Within BEEF-vdW, with its ensemble's spread, half-Heusler HfPtSn is found to have a formation energy from the elements of -0.87 eV per atom.

Experimentally, AuI (P42/ncm) has a formation enthalpy of 0 eV/atom (298 K). the gold iodide AuI (P4_2/ncm, tetragonal) was studied in optB88-vdW, where its formation energy from the elements equals -0.03 eV per atom.

Experiment gives VPt2 (Immm) a formation enthalpy of -111.6 kJ/mol (direct synthesis calorimetry at 1473 K). MoPt2-type VPt2 (Immm, orthorhombic) was studied in r2SCAN, where its formation energy from the elements equals -0.62 eV per atom.

In the lab, CdGeP2 (I-42d) shows a formation enthalpy of -0.252 eV/atom. Within vdW-DF3-opt2, chalcopyrite CdGeP2 (I-42d, tetragonal) is found to have a formation energy from the elements of -0.09 eV per atom.

Within optB88-vdW, the lanthanum germanide La5Ge3 (P6_3/mcm, hexagonal) is found to have a formation energy from the elements of -0.72 eV per atom.

In the lab, TlSe (I4/mcm) shows a formation enthalpy of -14.65 kcal/mol (298 K). tetragonal TlSe was studied in PET-OMat (a learned potential that was trained on PBE), at its own relaxed structure and not DFT's, where its formation energy from the elements equals -0.29 eV per atom.

When SnS (Pnma) is measured, the formation enthalpy is -100 kJ/mol (298 K). Within RPBE, alpha-SnS is found to have a formation energy from the elements of -0.40 eV per atom.

Experimentally, NdIr2 (Fd-3m) has a formation enthalpy of -202.8 kJ/mol (powder, direct synthesis calorimetry). NdIr2 intermetallic (Fd-3m, cubic) was studied in vdW-DF-cx, where its formation energy from the elements equals -0.70 eV per atom.